Pd2TaGe3 (space group Pmc21) was studied in DFT (r2SCAN), where its volume equals 16 Å3/atom.
GaBiO3 (space group Amm2) was studied in DFT (r2SCAN), where its volume equals 14 Å3/atom.
Within DFT (r2SCAN), TiNiB6N6F6 (space group P312) is found to have a volume of 11 Å3/atom.
Fe4AlGeO8 (space group R3) was studied in DFT (r2SCAN), where its volume equals 10 Å3/atom.
Within r2SCAN+rVV10, Al2SnO5 (space group Pnnm) is found to have a volume of 12 Å3/atom.
Within DFT (r2SCAN), RuHfZnO6 (space group P-1) is found to have a volume of 11 Å3/atom.
Within r2SCAN+rVV10, SbB3O6 (space group C2) (no spin) is found to have a volume of 11 Å3/atom.
Measurements on CrSe (P63/mmc) find a volume of 17.69 Å³/atom (diffraction). NiAs-type CrSe was studied in DFT (r2SCAN), where its volume equals 19 Å3/atom.
FeOCl2 (space group Immm) was studied in r2SCAN+U+rVV10, where its volume equals 19 Å3/atom.
Al5Mo3Ti2 (space group Cm) was studied in DFT (r2SCAN), where its volume equals 15 Å3/atom.
Ti2CoTe5 (space group P-3m1) was studied in r2SCAN+rVV10, where its volume equals 26 Å3/atom.
HfNiBi2O6 (space group P21/c) was studied in HSE06+D3, where its volume equals 12 Å3/atom.
In experiments on SnLi (P2/m), the volume is 20.53 Å³/atom (diffraction). Within DFT (r2SCAN), SnLi (space group R-3m) is found to have a volume of 24 Å3/atom.
Within r2SCAN+U, MnTeO3 (space group Pnma) is found to have a volume of 13 Å3/atom.
MnMoSb2 (space group P3m1) was studied in r2SCAN+rVV10, where its volume equals 23 Å3/atom.
Rh2Li10H7 (space group Pmm2) was studied in DFT (r2SCAN), where its volume equals 10 Å3/atom.